Calculated properties

1. In2GaAlSb4 (No. 25): r²SCAN+D3(BJ) calculated band gap 0.54 eV
2. WMo3S8 (No. 25), lattice parameters set to WMo3Se8 values: HSE06 calculated band gap 0.93 eV
3. white tin (Sn), -1% biaxial strain parallel to (001): r2SCAN calculated band gap 0.00 eV [measured: unstrained Sn (I41/amd): band gap = 0 eV (a metal, no gap)]
4. BiSbSe3 (No. 71): LAK calculated band gap 0.00 eV
5. Al2NP (No. 164): PBEsol calculated band gap 0.00 eV
6. AuHO2, 2D sheet, uniaxial ε = -0.75% along the shortest lattice translation: PBE0@PBE calculated band gap 3.85 eV
7. LaYGeI2, 2D sheet: HSE03 calculated band gap 0.50 eV
8. BiS2 (No. 12), +2% biaxial strain parallel to (001): LDA calculated band gap 0.88 eV [measured: unstrained BiS2 (C2/m): optical gap = 1.1 eV (at an unstated temperature, by UV-Vis-NIR spectroscopy)]
9. cubic perovskite BaTiO3: GW (G0W0@PBE) calculated band gap 3.04 eV [measured: band gap = 3.41 eV (thermal gap from high-temperature equilibrium conductivity (above 600 C), conductivity minimum vs PO2)]
10. In2Ga3AlAs6 (No. 1), +1.2% biaxial strain parallel to (001): PBE calculated band gap 0.22 eV
11. B4 MgS, -0.8% biaxial strain parallel to (0001): PBE calculated band gap 3.48 eV
12. VSnAs2Cl2 (No. 10), P = 2 GPa: rVV10 calculated band gap 0.00 eV